Simulation summary

crystal  space group  case  functional  remark  result  experimental value
Pb3Ti2SnO9  P4/mmm  at 3 GPa  PBEsol  -  m_e* 0.68 mₑ  -
HfSi5C6  P3m1, #156  -  PET-OMAD-S (machine-learned potential)  without LO-TO splitting  top zone-centre optical mode 886 cm-1  -
BaZrPI  R3m, #160  (10-10) plane strained biaxially by -2.4%  PET-OMAD-S (machine-learned potential)  -  V/N 27 Å³ per atom  -
CrFe3Si4  R3  -  r2SCAN  -  total magnetic moment per atom 0.7 μB per atom  -
TaPt2Te6  C2/m  -  r2SCAN+D3(BJ)  -  lattice parameter along the a axis 20.48 Å; b 3.947 Å; lattice parameter c 5.969 Å; ρ 9.199 g cm⁻³; mean nearest-neighbour distance 2.712 Å; conventional unit-cell parameter β 90.17 deg  -
Sc3GaN4  R-3m  on the lattice of Sc3InN4  HSEsol  -  theoretical E_gap 1.6 eV  -
Nb4VC5  R-3m, #166  at a pressure of 6 GPa  PBEsol  -  lattice parameter along the a axis 3.091 Å; lattice parameter c 37.62 Å; ρ 7.723 g cm⁻³; mean nearest-neighbour distance 2.170 Å; minimum first-shell distance around C 2.108 Å; first-shell C bond distance (max.) 2.210 Å  -
LaBiFe2O6  R32, #155  at a pressure of 7.5 GPa  RPBE  -  theoretical E_gap 0.0 eV  LaBiFe2O6 (orthorhombic perovskite, Pnma) at ambient pressure: band gap = 2.17 eV (ceramic, UV-Vis-NIR diffuse reflectance)
tetratantalum hafnium pentacarbide  R-3m, #166  (0001) plane strained biaxially by -1%  PBEsol  -  lattice parameter along the a axis 3.130 Å; lattice parameter c 38.98 Å; ρ 14.49 g cm⁻³; mean nearest-neighbour distance 2.218 Å; minimum first-shell distance around C 2.210 Å; first-shell C bond distance (max.) 2.269 Å  -
Mo2S3Se  -  sheet  PBEsol  doubtful  ionization potential 6.0 eV  -
TlAg2I3  Cmcm, #63  -  SevenNet-0 (machine-learned potential)  -  formation energy per atom -0.5 eV per atom  -
lithium metaniobate  C2/m, #12  -  PBE  doubtful  m_e* 1.43 mₑ  -
Ti3W3Al2C4  P-3m1, #164  -  PET-OMat-S (machine-learned potential)  -  V/N 12 Å³ per atom  -
CoMoS2Se2  -  sheet, -1.5% uniaxial strain in its plane, at right angles to a shortest lattice vector  HSE06  doubtful: this k-mesh is coarse for a metal  work function Φ 5.3 eV  -
L12 PtNi3  -  at a pressure of 4 GPa  PBE  -  near-Fermi-level density of states (DOS, window half-width ≈ 0.2 eV) 1.616 states/eV per atom; mean magnitude of the group velocity on the Fermi surface 2.534 10⁵ m/s; spin polarization P close to the Fermi level -65.35 %; maximum local spin moment 0.706 μB; free-carrier plasma energy averaged over all directions 6.486 eV; direction-averaged ρλ 4.794 10⁻¹⁶ Ω m²  -
Sr2RuSnO6  I4/m  -  PBE  not the ground state  near-Fermi-level density of states (DOS, window half-width ≈ 0.2 eV) 0.390 states/eV per atom; spin polarization P close to the Fermi level -99.78 %  -
Ba2ZrPbO6  I4/m  -  LDA (VWN)  doubtful  hole conductivity effective mass (directional harmonic mean) 2.681 mₑ  -
lithium chromite  C2/m, #12  -  PBE  -  hole conductivity effective mass (directional harmonic mean) 2.393 mₑ; maximum local spin moment 2.675 μB  LiCrO2 (R-3m): ordered moment = 2.68 μB (for Cr, neutron diffraction)
InGaSSe  P-6m2  -1% uniaxial strain along [1-100]  PBE+D3(BJ)  -  mean lateral strain ε_lat 0.266 %  -
Nb2CoAlS2  Pm, #6  ε_[100] = -1%, uniaxial  LDA  -  near-Fermi-level density of states (DOS, window half-width ≈ 0.2 eV) 0.382 states/eV per atom  -
K2NiF4-type Sr2HfO4  -  ε_[100] = +2%, uniaxial  HSE06@PBE  -  theoretical E_g (direct) 5.472 eV  -
CdMnSe2  Cm, #8  (010) plane strained biaxially by +1.6%  PBEsol  -  lattice parameter along the a axis 7.288 Å; b 4.138 Å; lattice parameter c 6.951 Å; ρ 5.154 g cm⁻³; mean nearest-neighbour distance 2.533 Å; minimum first-shell distance around Se 2.502 Å  -
PtHg2  P4/mmm, #123  ε_[110] = -1.5%, uniaxial  PBEsol  -  min. optical phonon freq. at Γ (imag. as negative) 50.32 cm-1  -
HgPtBi  P4/nmm, #129  at a pressure of 1.5 GPa  WC  doubtful  near-Fermi-level density of states (DOS, window half-width ≈ 0.2 eV) 0.495 states/eV per atom  -
CuZn2GaS4  I-42m, #121  ε_[001] = +2%, uniaxial  PBEsol  -  theoretical E_g (direct) 1.282 eV  -
MgSnS2  -  free-standing 2D crystal, uniaxial Δa/a_0 = +4%, with a the shortest lattice vector  PBE  -  strain-induced change in total energy 5.349 meV/atom; σ_2D (uniaxial, tensile positive) 1.252 N/m  -
HfNbO4  P4/mmm, #123  -  MACE-MPA-0 (machine-learned potential)  -  min. optical phonon freq. at Γ (imag. as negative) -167.4 cm-1  -
V3S2  R32  on the lattice of Ni3S2  PBE  -  ρ_0λ along c 7.776 10⁻¹⁶ Ω m²  -
BaAl2SnO6  R32, #155  at a pressure of 7.5 GPa  PBE  -  theoretical E_gap 0.4 eV  -
Mg2SmCo9  P63/mmc  -  PBE  -  V/N 14 Å³ per atom  -
ordered Ge0.25Si0.75O2  Pmmm, #47  at a pressure of 5 GPa  PBEsol  -  hole conductivity effective mass (directional harmonic mean) 1.226 mₑ  -
NiZnSn8  C222  -  PBE  -  lattice parameter along the a axis 6.460 Å; b 11.88 Å; lattice parameter c 6.478 Å; ρ 7.174 g cm⁻³; mean nearest-neighbour distance 2.758 Å; minimum first-shell distance around Zn 2.894 Å  -